First-principles data

1. AgGa11O17 (Cmcm): DFT-HSE06 computed smallest direct band-gap energy E_g,dir 3.62 eV, computed energy gap including spin-orbit interaction 3.51 eV
2. Ba2HfSe2S2 (I4/mmm): DFT-HSE06 computed smallest direct band-gap energy E_g,dir 1.37 eV, computed energy gap including spin-orbit interaction 1.24 eV
3. Ba4PdSe3 (Pm-3m): r²SCAN+rVV10 computed smallest direct band-gap energy E_g,dir 1.16 eV
4. SiO2 (R-3): DFT-HSE06 computed smallest direct band-gap energy E_g,dir 7.64 eV; vs observed: SiO2 (P42/mnm): optical gap 8.75 eV (single crystal, 290 K, optical absorption threshold)
5. zinc-blende aluminum nitride: DFT-HSE06 computed smallest direct band-gap energy E_g,dir 5.58 eV, mass density 3.27 g/cm3, formation energy ΔE_cp relative to the most competing phases 26 meV per atom; vs observed: AlN (F-43m): smallest direct gap 5.93 eV (film, spectroscopic ellipsometry); AlN (phase not stated): density 3.26 g/cm³ (298 K, hexagonal)
6. TlYW2O8 (I-4): DFT-HSE06 computed smallest direct band-gap energy E_g,dir 3.05 eV, computed energy gap including spin-orbit interaction 2.86 eV
7. Ba2SrTeO6 (R-3): DFT-HSE06 computed smallest direct band-gap energy E_g,dir 5.55 eV
8. Ca4Ga6O12(O2) (Cmc21): DFT-HSE06 computed smallest direct band-gap energy E_g,dir 4.46 eV, computed energy gap including spin-orbit interaction 4.44 eV, mass density 3.55 g/cm3, formation energy ΔE_cp relative to the most competing phases 26 meV per atom
9. Ga2BAs3 (P42/mnm): DFT-HSE06 computed smallest direct band-gap energy E_g,dir 1.40 eV, computed energy gap including spin-orbit interaction 0.99 eV
10. Cu2B2O5 (P-1): DFT-HSE06 computed smallest direct band-gap energy E_g,dir 3.91 eV, mass density 4.00 g/cm3, formation energy ΔE_cp relative to the most competing phases 72 meV per atom
11. La2TiRuO6 (P21/c): DFT-r2SCAN computed smallest direct band-gap energy E_g,dir 1.27 eV
12. Cs3K3Ba4Ta2O12 (F222): DFT-HSE06 computed smallest direct band-gap energy E_g,dir 4.28 eV
13. La2GaIrO6 (P21/c): DFT-HSE06 computed smallest direct band-gap energy E_g,dir 3.15 eV, computed energy gap including spin-orbit interaction 2.99 eV
14. Cs2BiInS4 (P2/c): DFT-HSE06 computed smallest direct band-gap energy E_g,dir 2.83 eV, computed energy gap including spin-orbit interaction 2.09 eV
15. tantalum pentoxide (I4/mmm): DFT-HSE06 computed smallest direct band-gap energy E_g,dir 3.09 eV; vs observed: Ta2O5 (Amm2): band gap 4.0 eV (powder, diffuse reflectance)
16. anti-CdCl2-type cesium oxide (R-3m): HSE06+D3 computed smallest direct band-gap energy E_g,dir 3.19 eV, computed energy gap including spin-orbit interaction 2.45 eV, mass density 5.08 g/cm3, formation energy ΔE_cp relative to the most competing phases -155 meV per atom; vs observed: smallest direct gap 2.2 eV (powder, 4.2 K, optical absorption), band gap 2.1 eV (n-type, approximate), density 4.65 g/cm³ (hexagonal, 298 K)
17. TlIn2GaO5 (P63/mmc): DFT-HSE06 computed smallest direct band-gap energy E_g,dir 2.58 eV
18. BaCaAl4Si4O16 (P-1): DFT-r2SCAN computed smallest direct band-gap energy E_g,dir 5.41 eV
19. arsenic telluride (Cm): r²SCAN+rVV10 computed smallest direct band-gap energy E_g,dir 0.49 eV; vs observed: As2Te3 (C2/m): band gap 1.0 eV (298 K)
20. Ba3H2Si2O6 (P-3m1): DFT-HSE06 computed smallest direct band-gap energy E_g,dir 5.75 eV
21. CsSm2AsS2 (P-3m1): DFT-HSE06 (remark: 4f levels left out) computed smallest direct band-gap energy E_g,dir 2.01 eV, computed energy gap including spin-orbit interaction 1.10 eV
22. Ca4Al6O13 (I-43m): DFT-PBEsol computed smallest direct band-gap energy E_g,dir 3.99 eV
23. ZnInSnN3 (Cc): DFT-HSE06 computed smallest direct band-gap energy E_g,dir 1.06 eV, computed energy gap including spin-orbit interaction 1.06 eV
24. Ca2Mg2SeS3 (P2/c): DFT-HSE06 computed smallest direct band-gap energy E_g,dir 3.60 eV, computed energy gap including spin-orbit interaction 3.50 eV
25. GaRh3O6 (R-3): DFT-HSE06 computed smallest direct band-gap energy E_g,dir 2.83 eV
26. LuAg4Sc3S8 (Pm): DFT-HSE06 computed smallest direct band-gap energy E_g,dir 2.65 eV, computed energy gap including spin-orbit interaction 2.47 eV
27. Sc3In3Se4S2 (P-3m1): DFT-HSE06 computed smallest direct band-gap energy E_g,dir 1.63 eV, computed energy gap including spin-orbit interaction 0.52 eV
28. Mg2Ge3O8 (C2/m): DFT-HSE06 computed smallest direct band-gap energy E_g,dir 5.66 eV, mass density 4.89 g/cm3, formation energy ΔE_cp relative to the most competing phases 31 meV per atom
29. RhSnF7 (Pnna): DFT-HSE06 computed smallest direct band-gap energy E_g,dir 3.81 eV
30. gallium(III) sulfide (R-3m): DFT-HSE06 computed smallest direct band-gap energy E_g,dir 1.44 eV; vs observed: Ga2S3 (monoclinic, Cc): band gap 3.05 eV (single crystal, 300 K, thermoreflectance)
31. thallium tungstate (P-3m1): DFT-r2SCAN computed smallest direct band-gap energy E_g,dir 3.79 eV
32. Cs2Ca2BiSb (Pmma): DFT-HSE06 computed smallest direct band-gap energy E_g,dir 2.11 eV, computed energy gap including spin-orbit interaction 1.63 eV